compound  symmetry  case  experimental value  method  remark  atomic volume [Å^3/atom]
B2 CoFe  Pm-3m  at 6 gigapascals  CoFe (Pm-3m) at ambient pressure: volume 11.66 Å³/atom (diffraction)  rSCAN  -  11
B1 InAs  -  -  InAs (F-43m): volume 27.79 Å³/atom (diffraction)  DFT (PBEsol)  -  23
B33 CuZr  -  -3% isotropic strain within the (100) plane  -  EAM (force field)  doubtful: it relaxed to a cell whose proportions differ from the given one's by over 8%  18
trigonal GeSiCSn  P3m1  at 8 gigapascals  -  SevenNet-0 (machine-learned potential)  doubtful: it relaxed to a cell whose proportions differ from the given one's by over 8%  17
CsPb4As3  P4/mmm  -  -  r2SCAN meta-GGA  -  36
rutile NiF2  P42/mnm  +0.8% biaxial strain in the (001) plane  unstrained NiF2 (P42/mnm): volume 11.11 Å³/atom (diffraction)  r2SCAN meta-GGA  -  11
Al2NP  P3m1  -  -  rev-vdW-DF2  -  14
rhombohedral CoNi4Si10  R-3m  +2.4% isotropic strain within the (0001) plane  -  DFT-LDA  -  13